| crystal | space group | system | functional | remark | result | experiment |
|---|---|---|---|---|---|---|
| La₂GaAlO₆ | R3̄ | - | MACE-MPA-0 (machine-learned potential) | - | volume per atom 11.6 Å^3/atom | - |
| InGa₂AlO₆ | R3 | Hg_Al, 1/4 substitution | GGA-PBE | - | net spin magnetisation per cell 0.999 μ_B; highest spin moment of any atom 0.131 μ_B | - |
| (100) BPS₄ surface | I4̄ | 5.3 Å thick layer | PBE0@PBE | - | calculated direct band gap 4.234 eV | bulk BPS4 (alloy, Ibam): band gap 3.3 eV (UV-vis-NIR spectroscopy) |
| Cd₂Hg₂SeTe₃ | R3m | Al_Hg (next to 4 Te), 1/8 substitution | PBE+D3 | doubtful: it includes the strain energy of another functional's geometry | energy of substitution -0.56 eV | - |
| K₂Na₄MnCl₈ | I4/mmm | - | GGA-PBEsol | - | Voigt–Reuss–Hill shear modulus 10.38 GPa; E_VRH 26.57 GPa; frequency of the highest optical mode at Γ in the computed cell 232.3 1/cm; highest spin moment of any atom 4.333 μ_B; formation energy referenced to the Fm3̄m phases of Na₆MnCl₈ and K₆MnCl₈ 33.20 meV per atom; Poisson's ratio (Hill) 0.280 | - |
| SnGeSe4 | C2/m | - | PBE+D3(BJ) | - | ΔH_f -0.24 eV/atom | - |
| Ge | Ia-3 | (110) surface, 5.0 Å film, hydrogen-capped | PW91 | doubtful: it includes the strain energy of another functional's geometry | E_surf with the bulk solid and H₂ molecules as reference states 0.167 J/m2 | - |
| SiGeC₂ | P4/mmm | - | r2SCAN+rVV10 | doubtful | formation energy referenced to the Fm3̄m phases of GeC and SiC 87.01 meV per atom | - |